First-principles data

ordered In0.8Ga0.2Sb in No. 44 was studied in HSE, where its calculated E_gap equals 0.28 eV. When In0.8Ga0.2Sb (alloy, F-43m) is measured, the band gap is 0.23 eV (polycrystal, 300 K, electrical and optical).

ThCa2S4 in No. 65 (-1.5% uniaxial deformation along [001]) was studied in HSE, where its calculated E_gap equals 3.32 eV.

Hf4CuGaC2 in P-6m2 was studied in rMS-RPBEl, where its calculated E_gap equals 0.00 eV.

Within HSE, AuFeMnC in No. 10 is found to have a calculated E_gap of 0.00 eV.

Within HSE, CuSrSeF in No. 129 (+2% uniaxial deformation along [110]) is found to have a calculated E_gap of 2.39 eV. When CuSrSeF (P4/nmm) is measured, the optical gap is 2.8 eV (at an unstated temperature, by optical transmission, on a film).

Nb3HfP4 in No. 221 was studied in r²SCAN, where its calculated E_gap equals 0.00 eV.

Within GGA-PBEsol, CdSrOTe in No. 186 (with the lattice vectors of SrZnOTe) is found to have a calculated E_gap of 1.36 eV.

Pt3InSb in P-6m2 (on the lattice of Ni3InSb) was studied in HSE, where its calculated E_gap equals 0.00 eV.

NbTaTi2C4 in No. 99 was studied in LDA, where its calculated E_gap equals 0.00 eV.

NbTaAu2Ag4Se3S5 in No. 6 was studied in HSE, where its calculated E_gap equals 2.14 eV.

Within vdW-DF3-opt1, brookite TiO2 in Pbca (+1.6% uniaxial strain along [001], other dimensions held) is found to have a calculated E_gap of 2.38 eV. When unstrained TiO2 (brookite, Pbca) is measured, the band gap is 3.0 eV.

HfCuYS4 in No. 74 was studied in r2SCAN+D3(BJ)-ATM, where its calculated E_gap equals 0.27 eV.